half-Heusler TbPtBi: calculated and measured properties

Lattice constant a: calculated: DFT-PBEsol 6.666 Å | measured: 6.665 Å (powder X-ray diffraction)